First-principles data

Crystal; Space group; measured; Method; Remark; Result
monoclinic ordered Mg0.25Zn0.75S; C2/m; -; DFT (PBEsol); without LO-TO splitting; highest phonon wavenumber at q = 0 (without LO–TO splitting) 309 cm^-1
tetragonal NaGaO2; I-42d; -; DFT (r2SCAN); -; calculated direct band gap 3.449 eV
rhombohedral TeO3; R-3c; band gap = 3.25 eV (VF3-type rhombohedral (phase I, beta-TeO3), powder); WC; -; calculated band gap Eg 1.52 eV
tetragonal Ba2PbSrO4; P4/mmm; -; TM; -; mean atomic volume 19.3 Å^3/atom